rhombohedral IrLuSe3 (R-3) by DFT (r2SCAN) => V/N 22.6 Å^3/atom
tetragonal lithium niobate (LiNbO3) (I4/m) by DFT (r2SCAN) => V/N 18.1 Å^3/atom [observed: LiNbO3 (R3c): volume = 10.61 Å³/atom (293 K, diffraction)]